{"formula": "aluminum gallium selenide (Al3GaSe6)", "sg": "Cm", "xc": "DFT (r2SCAN)", "me* [m_0]": 0.42}
{"formula": "Pb4STe3", "sg": "C2/m", "xc": "r2SCAN0", "calculated energy band gap [eV]": 1.90}
{"formula": "orthorhombic OsB2", "sg": "Pmmn", "case": "at 3 GPa", "experimental value": "OsB2 (orthorhombic, Pmmn) at ambient pressure: electron–phonon coupling constant 0.41 (ceramic, by McMillan's formula, heat capacity and Tc)", "xc": "DFT (r2SCAN)", "λ": 0.479, "mean free path of electrons at 300 K [nm]": 7.012}
{"formula": "CuSi2P3", "sg": "Cm", "xc": "r2SCAN+rVV10", "calculated energy band gap [eV]": 0.00}
{"formula": "MgZnGeSe4", "sg": "I-4", "xc": "WC", "remark": "doubtful", "hole eff. mass (directional harmonic avg.) [m_0]": 0.557}
{"formula": "intermetallic LaZnAl", "sg": "Imma", "xc": "DFT-PBEsol", "λ": 0.603, "mean free path of electrons at 300 K [nm]": 4.591}
{"formula": "intermetallic MoCu5", "sg": "Cmmm", "xc": "DFT-PBEsol", "V/N [Å³ per atom]": 12.1}
{"formula": "La2Ga2TeSe3", "sg": "Pm", "xc": "TPSSh", "calculated energy band gap [eV]": 0.89}
{"formula": "Ba2Ca2As2O", "sg": "I4/mmm", "xc": "DFT-PBEsol", "C13 [GPa]": 22.22, "C33 [GPa]": 86.88, "C44 [GPa]": 23.23, "Poisson's ratio (Hill)": 0.230, "longitudinal sound velocity vl (polycrystalline) [km s⁻¹]": 4.455, "vt (polycrystal) [km s⁻¹]": 2.639}
{"formula": "tantalum aluminum fluoride (TaAlF6)", "sg": "Fm-3m", "xc": "DFT-PBEsol", "formation energy [eV atom⁻¹]": -2.75}
{"formula": "MgSnP2O8", "sg": "C2/m", "xc": "PET-OMAD-S (machine-learned potential)", "frequency of the lowest Γ-point optical mode (negative values denote imaginary frequencies) [cm^-1]": 146.3, "average lattice thermal conductivity at 300 K [W/mK]": 6.821, "lattice thermal conductivity (κxx + κyy + κzz)/3 at 300 K with one isotope per element [W/mK]": 6.908}
{"formula": "LaOBr", "sg": "P4/nmm", "case": "at 0.5 GPa", "experimental value": "LaOBr (P4/nmm) at ambient pressure: a = 4.145, c = 7.359 Å (diffraction); LaOBr (PbFCl type, P4/nmm) at ambient pressure: density 6.11 g/cm³ (X-ray density from lattice constants, X-ray diffraction)", "xc": "DFT (r2SCAN)", "length of lattice vector a [Å]": 4.144, "unit cell dimension c [Å]": 7.526, "ρ [g/cc]": 6.033, "average nearest-neighbor distance [Å]": 2.695, "distance from oxygen to the closest atom in its first coordination shell [Å]": 2.394, "largest O–ligand distance in the first coordination shell [Å]": 2.394}
{"formula": "yttrium nickel silicide (Y2Ni2Si)", "sg": "Immm", "case": "on the lattice of Sc2Ni2Si", "xc": "vdW-DF2", "density of electronic states g(E) within roughly 0.2 eV on either side of the Fermi level [states/eV per atom]": 0.604}
{"formula": "cadmium magnesium zinc telluride (Cd2Mg3ZnTe6)", "sg": "P1", "xc": "GW (G0W0 from r2SCAN)", "calculated energy band gap [eV]": 2.80}
{"formula": "SnMgTe2", "sg": "P3m1", "xc": "r2SCAN+rVV10", "formation energy [eV atom⁻¹]": -0.50}
{"formula": "MoPt2Co", "sg": "P4/mmm", "xc": "SevenNet-l3i5 (machine-learned potential)", "remark": "without LO-TO splitting", "maximum zone-center phonon frequency (no LO-TO splitting) [cm^-1]": 226}
{"formula": "MgTiRhAl", "sg": "F-43m", "xc": "DFT-PBEsol", "formation energy [eV atom⁻¹]": -0.55}
{"formula": "calcium platinum phosphide (CaPtP)", "sg": "P63/mmc", "xc": "hybrid DFT (HSE06)", "remark": "doubtful: it includes the strain energy of another functional's geometry", "formation energy [eV atom⁻¹]": -1.22}
{"formula": "potassium barium strontium iodide (K2BaSrI6)", "sg": "R3", "case": "-0.5% biaxial strain in the (0001) plane", "xc": "hybrid DFT (HSE06)", "calculated direct band gap [eV]": 5.120}
{"formula": "RbCu4S3", "sg": "P4/mmm", "xc": "revTPSS", "calculated energy band gap [eV]": 0.00}
{"formula": "palladium indium fluoride (PdIn2F6)", "sg": "Fm-3m", "xc": "DFT (r2SCAN)", "me* [m_0]": 1.71}
{"formula": "MgZn2SeTe2", "sg": "P3m1", "xc": "PET-MAD-S 1.6 (machine-learned potential)", "formation energy [eV atom⁻¹]": -0.80}
{"formula": "GeSi7", "sg": "Pmm2", "xc": "M06-2X", "calculated direct band gap [eV]": 3.110}
{"formula": "vanadium aluminum carbide (VAlC2)", "sg": "P3m1", "xc": "DFT-PBEsol", "Debye temperature from elastic wave velocities [K]": 641.9}
{"formula": "barium titanium arsenide (BaTiAs2)", "sg": "P63/mmc", "case": "+1.2% biaxial strain in the (0001) plane", "xc": "DFT (r2SCAN)", "strain component in the direction normal to (0001) [%]": -0.876}
{"formula": "In2Al2P3Sb", "sg": "R3m", "xc": "DFT-PBEsol", "vt (polycrystal) [km s⁻¹]": 2.833, "Debye temperature from elastic wave velocities [K]": 321.9}
{"formula": "Y2Mn3FeAl4C2", "sg": "Fmmm", "xc": "DFT-PBEsol", "density of electronic states g(E) within roughly 0.4 eV on either side of the Fermi level [states/eV per atom]": 0.621, "spin polarisation of the electronic states near the Fermi level [%]": -10.60, "isotropic shear modulus μ (Hill approximation) [GPa]": 102.1, "E_VRH [GPa]": 251.1, "highest Γ-point phonon frequency of the simulation cell [cm^-1]": 672.5, "highest spin magnetic moment among all atomic sites [μ_B]": 1.063}
{"formula": "intermetallic Ti3Mn2Fe", "sg": "P4/mmm", "case": "-1.5% biaxial strain in the (001) plane", "xc": "PET-OMat-S (machine-learned potential)", "remark": "without LO-TO splitting", "maximum zone-center phonon frequency (no LO-TO splitting) [cm^-1]": 320}
{"formula": "intermetallic TaRh3", "sg": "P63/mmc", "xc": "hybrid DFT (HSE06)", "formation energy [eV atom⁻¹]": -0.76}
{"formula": "Ca3NF3", "sg": "Pm-3m", "xc": "DFT (r2SCAN)", "calculated direct band gap [eV]": 2.545}
{"formula": "Cd5Sn3Se8", "sg": "R-3m", "case": "+3% biaxial strain in the (0001) plane, other dimensions held", "xc": "DFT-PBEsol", "remark": "without LO-TO splitting", "maximum zone-center phonon frequency (no LO-TO splitting) [cm^-1]": 139}
{"formula": "intermetallic V4FeW3", "sg": "Im-3m", "xc": "AM05", "V/N [Å³ per atom]": 13.4}